Computed values

As measured, AlN (P63mc) has a bulk modulus of 207.9 GPa (wurtzite), a shear modulus of 131 GPa (ceramic, average over several tests, plate impact tests) and a Young's modulus of 340 GPa (ceramic, 98% AlN). At the HSE06 level, wurtzite AlN shows a bulk modulus in HSE06 of 212.2 GPa, a shear modulus in HSE06 of 131 GPa and a Young's modulus in HSE06 of 326 GPa.

At the r²SCAN level, orthorhombic ZrMoO4 (space group Cmmm) (remark: the magnetic order is undecided) shows a magnetic moment of 0.33 μB/atom.

At the a test of r²SCAN+U's magnetic order (no splitting calculated) level, delafossite CuFeO2 (remark: not an altermagnet) shows a mean altermagnetic splitting in HSE06 of 0.000 eV.

According to r²SCAN, orthorhombic Na5GaGe2 (space group Ibam) has a volume of 22.0 Å³/atom.

According to the RPA on formation and cohesion (on r²SCAN's orbitals), cubic Ta2ReOs (space group Fm-3m) has a cohesive energy by the RPA of 8.54 eV per atom and a formation energy by the RPA of -0.366 eV per atom.

According to PET-OMAD, anharmonic (SCPH), static frequency at 300 K, on a structure that the potential relaxed and DFT didn't, tetragonal Al2AsP (space group I-42d) (temperature: 300) has a static frequency of the lowest optical mode at Γ at 300 K by SCPH in a learned potential of 100 cm⁻¹.

According to r²SCAN+rVV10, monoclinic Ba2NdRuO6 (space group C2/m) has a volume of 15.2 Å³/atom.

In the lab, YH2 (Fm-3m) shows a formation enthalpy of -219.6 kJ/mol (quoted from Khatamian and Manchester's Y-H assessment). According to r²SCAN, δ-YH2 (space group Fm-3m) has a formation energy of -0.80 eV/atom.

At the r²SCAN level, cubic ZrTi2H4 (space group Fd-3m) shows a density of 4.73 g/cm³, an energy above competing phases of -20 meV/atom, a cohesive energy of 4.02 eV/atom and a states at Fermi level of 0.05 per eV per atom.

According to r²SCAN, orthorhombic YMnAl(013) surface (space group Imma) has a work function of 3.68 eV.

According to r²SCAN, rhombohedral Zr2Ni17 (space group R-3m) has a shear modulus of 88 GPa and a Young's modulus of 231 GPa.

At the r²SCAN level, CaAlSiN3 (space group Cc) shows a volume of 11.7 Å³/atom.

According to r²SCAN, U2N3 (space group P-3m1) has a shear modulus of 98 GPa and a Young's modulus of 253 GPa.

At the the RPA on the volume (on r²SCAN's orbitals) level, Th2Al3Si (space group Pmm2) shows a volume by the RPA of 22.19 Å³ per atom.

At the PBEsol+DMFT at 600 K with a fixed double counting, paramagnetic level, orthorhombic La3Mn4Sn4 (space group Immm) shows a paramagnet's gap by DMFT of 0.0 eV, a largest instantaneous local moment along one axis by DMFT of 3.84 μB and a paramagnet's largest lasting local moment along one axis by DMFT of 3.74 μB.

At the r²SCAN level, hexagonal Ti3GaC2 (space group P6_3/mmc) shows a formation energy of -0.93 eV/atom.

At the r²SCAN level, tetragonal MoZnAl2(101) surface (space group I4/mmm) shows a work function of 4.64 eV.

At the r²SCAN level, the (5-1-43) surface of V8Co (space group R-3) shows a work function of 3.99 eV.

According to r²SCAN+U, triclinic NiV11O18 (space group P1) has a density of 4.98 g/cm³, an energy above competing phases of 15 meV/atom and a states at Fermi level of 0.23 per eV per atom.

At the r²SCAN+rVV10 level, orthorhombic CuC4H4O4·H2O (space group Pmn2_1) shows a shear modulus of 12 GPa and a Young's modulus of 31 GPa.

At the r²SCAN+DMFT at 600 K, paramagnetic level, monoclinic W2N3 (space group Cm) shows an instantaneous local moment by DMFT of 1.615 μB, a lasting local moment by DMFT of 0.06 μB and a paramagnet's gap by DMFT of 0.0 eV.

According to r²SCAN, tetragonal Li2HgSnTe4 (space group I-42m) has a volume of 33.0 Å³/atom.

At the r²SCAN+D4 level, monoclinic CF4(001) surface (space group C2/c) shows a surface energy of 0.06 J/m2.

At the r²SCAN+rVV10 level, monoclinic BiTeSe4(100) surface (space group P2/m) shows a work function of 5.83 eV.

According to HSE06, cristobalite-like BPO4 has a computed least direct gap of 9.90 eV.

According to r²SCAN, NdCoSi3 (space group I4mm) has a bulk modulus of 126 GPa.

At the PBEsol level, SrPdSn3 (space group I4mm) shows a density of 7.11 g/cm³, an energy above competing phases of -19 meV/atom and a states at Fermi level of 0.37 per eV per atom.

When AgInTe2 (I-42d) is measured, the density is 6.12 g/cm³ (chalcopyrite, X-ray) and the cohesive energy is 2.68 eV per atom (mass spectrometry). At the r²SCAN+rVV10 level, chalcopyrite AgInTe2 shows a density of 5.92 g/cm³, an energy above competing phases of -26 meV/atom and a cohesive energy of 3.01 eV/atom.

According to r²SCAN, tetragonal AgHg2GaSe4(001) surface (space group I-42m) has an ionization potential of 5.47 eV.

According to HSE06, elpasolite Rb2NaScF6 has a computed least direct gap of 9.39 eV.

At the r²SCAN+rVV10 level, monoclinic In2SnBi2 (space group C2/m) shows a computed band gap of 0.00 eV.

At the HSEsol level, monoclinic Rb2SnTe4 (space group P2_1/c) shows a volume of 41.6 Å³/atom.